First-principles data

| Formula | Space group | Case | experimental value | Theory | Result |
|---|---|---|---|---|---|
| rhombohedral MoS$_{2}$ | - | +2.4% strain applied along the [11$\bar{2}$0] axis | - | PET-OMat-S+D3(BJ) (machine-learned potential) | strain-induced change in total energy 5.462 meV/atom; uniaxial stress (+ tensile, − compressive) 4.178 GPa |
| La2ScAlO6 | P4/mmm | at 4.5 GPa | - | HSE06 | computed minimum direct band gap 4.382 eV |
| rhombohedral AlScO$_{3}$ | R3c | - | AlScO3 (perovskite, Pnma): longitudinal speed of sound 10.08 km/s (isotropic aggregate), transverse speed of sound 5.72 km/s (isotropic aggregate value) | PBEsol | elastic constant C$_{13}$ 99.29 GPa; elastic constant C$_{33}$ 254.4 GPa; elastic constant C$_{44}$ 103.8 GPa; VRH Poisson's ratio 0.270; polycrystalline P-wave velocity 8.947 km/s; transverse acoustic velocity v$_{T}$ in polycrystalline form 5.025 km/s |
| Zn2GeSiN4 | P21 | +1% biaxial strain in the (001) plane | - | LDA | atomic volume 10.7 Å³ per atom |
| Ba2LaSbO6 | Fm-3m | - | - | PBE | arithmetic mean of the Voigt and Reuss shear moduli 53.00 GPa; E$_{Hill}$ 138.4 GPa; elastic constant C$_{11}$ 230.0 GPa; elastic constant C$_{12}$ 62.83 GPa; elastic constant C$_{44}$ 38.73 GPa |
| InN | - | (0001) biaxial strain, ε = +0.75% | - | PBEsol | lowest zone-center optical phonon frequency (negative if imaginary) 85.32 1/cm |
| tetragonal Co$_{10}$B$_{4}$CTe | I422 | - | - | MACE-MPA-0 (machine-learned potential) | atomic volume 9.3 Å³ per atom |
| hexagonal ThRb$_{2}$F$_{6}$ | P$\bar{6}$2m | - | - | r²SCAN | arithmetic mean of the Voigt and Reuss shear moduli 20.43 GPa; E$_{Hill}$ 53.60 GPa; elastic constant C$_{11}$ 70.71 GPa; elastic constant C$_{12}$ 36.57 GPa; elastic constant C$_{13}$ 23.31 GPa |
| CdCl2 | R-3m | +2% biaxial strain in the (0001) plane, other dimensions held | unstrained CdCl2 (R-3m): band gap 6.4 eV (single crystal, near-normal-incidence reflectance) | PBE+D3(BJ) | computed VBM–CBM gap 3.35 eV |
| hexagonal CrNbN$_{2}$ | P$\bar{6}$m2 | - | - | PBEsol | computed VBM–CBM gap 0.00 eV |
| orthorhombic NbTaSe$_{5}$ | Pmn2$_{1}$ | - | - | PBE0@PBE | computed VBM–CBM gap 2.22 eV |
| rhombohedral GaYN$_{2}$ | R$\bar{3}$m | - | - | PBEsol | elastic constant C$_{13}$ 99.92 GPa; elastic constant C$_{33}$ 344.5 GPa; elastic constant C$_{44}$ 61.59 GPa; VRH Poisson's ratio 0.385; polycrystalline P-wave velocity 6.144 km/s; transverse acoustic velocity v$_{T}$ in polycrystalline form 2.656 km/s |
| MoSeTe | - | 2D sheet, in-plane strain: -1.2%, biaxial | - | PBEsol | mean NN distance 2.579 Å; separation of the outermost nuclei along the surface normal 3.505 Å; minimum first-shell coordination distance d$_{min}$ of Se 2.522 Å; longest center-to-vertex distance in the Se coordination polyhedron 2.522 Å |
| tetragonal TiBaO$_{3}$ | P4mm | - | formation enthalpy -397.6 kcal/mol (298 K) | LDA | E$_{form}$ -3.76 eV atom⁻¹ |
| orthorhombic Ga$_{2}$InP$_{3}$ | Cmc2$_{1}$ | - | - | GLLB-SC | computed VBM–CBM gap 1.96 eV |
| tetragonal SnHfO$_{4}$ | P4/mmm | - | - | r²SCAN | computed minimum direct band gap 1.563 eV |